DFT results

Calculations on the (101) facet of KLi2SbS4 (I-42m, no. 121) with DD-RSH-CAM, as a correction to r²SCAN+rVV10 (remark: about 1.4 eV more on a face of like energy) yield an ionisation energy by DD-RSH-CAM of 6.24 eV and an electron affinity by DD-RSH-CAM of 1.93 eV. With DD-RSH-CAM, as a correction to r²SCAN+rVV10, we obtain for the (100) facet of NaCl-type SrS an ionisation energy by DD-RSH-CAM of 5.67 eV and an electron affinity by DD-RSH-CAM of 1.40 eV. Calculations on the (10-10) facet of ordered Mg0.125Zn0.875O (P3m1, no. 156) with DD-RSH-CAM, as a correction to r²SCAN yield an ionisation energy by DD-RSH-CAM of 8.11 eV and an electron affinity by DD-RSH-CAM of 3.77 eV. Calculations on the (001) surface of Ba5Nb2O9(O2) (C2/c) with DD-RSH-CAM, as a correction to r²SCAN+rVV10 yield an ionisation energy by DD-RSH-CAM of 4.63 eV and an electron affinity by DD-RSH-CAM of -0.98 eV. Calculations on the (010) surface of CaAlO(BO3) (Ccc2) with DD-RSH-CAM, as a correction to r²SCAN+rVV10 yield an ionisation energy by DD-RSH-CAM of 9.22 eV and an electron affinity by DD-RSH-CAM of -0.05 eV. With DD-RSH-CAM, as a correction to r²SCAN, we obtain for the (100) facet of forsterite (Mg2SiO4) an ionisation energy by DD-RSH-CAM of 8.24 eV and an electron affinity by DD-RSH-CAM of -0.87 eV. Calculations on the (110) facet of chalcopyrite AgGaTe2 with DD-RSH-CAM, as a correction to r²SCAN+rVV10 yield an ionisation energy by DD-RSH-CAM of 5.51 eV and an electron affinity by DD-RSH-CAM of 3.99 eV. With DD-RSH-CAM, as a correction to r²SCAN, we obtain for the (001) surface of Sr2YSbO6 (P21/c) (remark: from the mean of two faces 1.2 eV apart; about 1.5 eV more on a face of like energy) an ionisation energy by DD-RSH-CAM of 6.88 eV and an electron affinity by DD-RSH-CAM of -0.52 eV. With DD-RSH-CAM, as a correction to r²SCAN+rVV10, we obtain for the (001) facet of n = 2 Ruddlesden–Popper Sr3Ti2O7 an ionisation energy by DD-RSH-CAM of 5.26 eV and an electron affinity by DD-RSH-CAM of 0.61 eV. With DD-RSH-CAM, as a correction to r²SCAN+rVV10, we obtain for the (110) facet of zinc-blende GaSb an ionisation energy by DD-RSH-CAM of 4.70 eV and an electron affinity by DD-RSH-CAM of 3.59 eV. Experiment gives it an ionisation energy of 4.91 eV ((110) face) and an electron affinity of 4.06 eV (single crystal, (110) face, photoelectric threshold minus gap). With DD-RSH-CAM, as a correction to r²SCAN+rVV10, we obtain for the (10-1) facet of α-SrSiO3 an ionisation energy by DD-RSH-CAM of 9.72 eV and an electron affinity by DD-RSH-CAM of 0.76 eV. With DD-RSH-CAM, as a correction to r²SCAN, we obtain for the (001) surface of Ba2Zn(PO4)2 (C2/m) an ionisation energy by DD-RSH-CAM of 8.65 eV and an electron affinity by DD-RSH-CAM of 0.56 eV. Calculations on the (10-14) facet of KSmSe2 (R-3m, no. 166) with DD-RSH-CAM, as a correction to r²SCAN+rVV10 (remark: 4f levels left out) yield an ionisation energy by DD-RSH-CAM of 5.59 eV and an electron affinity by DD-RSH-CAM of 2.38 eV. Calculations on the (11-20) facet of MgHfO3 (R3c, no. 161) with DD-RSH-CAM, as a correction to r²SCAN+rVV10 (remark: about 0.4 eV less on a face of like energy) yield an ionisation energy by DD-RSH-CAM of 9.34 eV and an electron affinity by DD-RSH-CAM of 0.97 eV.